DFT results

At the DFT-LDA level, Al2B3N5 (Imm2, No. 44) shows a theoretical band gap of 3.07 eV.
At the r2SCAN-L level, indium yttrium oxide (InYO2) (R-3m, No. 166) shows a theoretical band gap of 0.00 eV.
At the r²SCAN level, the Al-Sc-Pd compound Al2ScPd2 (C2/m, No. 12) (keeping the Mg2ScPd2 lattice) shows a theoretical band gap of 0.00 eV.
According to HSE, the Sr-Ir compound Sr2Ir (Fm-3m, No. 225) has a theoretical band gap of 0.00 eV.
At the r²SCAN level, B7N4P3 (I-4m2, No. 119) (at a pressure of 4.5 GPa) shows a theoretical band gap of 0.97 eV.
According to HSEsol+SOC, the Sc-Zn-Ga compound Sc3Zn2Ga (P-3m1, No. 164) (+1.6% biaxial strain parallel to (0001), zero out-of-plane strain) has a theoretical band gap of 0.00 eV.
According to DD-RSH-CAM, GeHf3O8 (I-42m, No. 121) has a theoretical band gap of 7.49 eV.
At the r²SCAN level, ferroelectric LiNbO3 (R3c, No. 161) (+0.5% equibiaxial strain in (11-20)) shows a theoretical band gap of 3.99 eV. When unstrained LiNbO3 (R3c) is measured, the optical gap is 3.7 eV (single crystal).
According to DD-r2SCANH, ordered Si1.75Ge1.25P4 (P1, No. 1) has a theoretical band gap of 1.18 eV.
At the MS2 level, ZnGa2SeSTe2 (P1) (-2% biaxial strain in the (100) plane) shows a theoretical band gap of 1.62 eV.
At the PBEsol+D3(BJ) level, Janus SSeSn (uniaxially strained by +3% along [11-20], zero transverse strain) shows a theoretical band gap of 0.64 eV. Measurements on SSeSn (alloy, P-3m1) find a band gap of 1.59 eV (nanostructure, diffuse reflectance).
At the HSE level, C3In2N6 (C2/m, No. 12) (ε_[100] = +3%, uniaxial) shows a theoretical band gap of 2.16 eV.